Calculated properties

compound  space group  expt.  method  calculated minimum vertical gap between the valence and conduction bands [eV]  mass per unit volume [g cm⁻³]  decomposition energy ΔE_d (compound minus competing phases) [meV atom⁻¹]
Al1 Ca1 F6 Li1  No. 149  Al1 Ca1 F6 Li1 (P-31c): band gap = 12.65 eV (single crystal, synchrotron VUV reflection and luminescence excitation spectra); Al1 Ca1 F6 Li1 (colquiriite, P-31c): density = 2.95 g/cm³ (calculated from X-ray cell)  HSE06 hybrid DFT  10.21  2.96  -20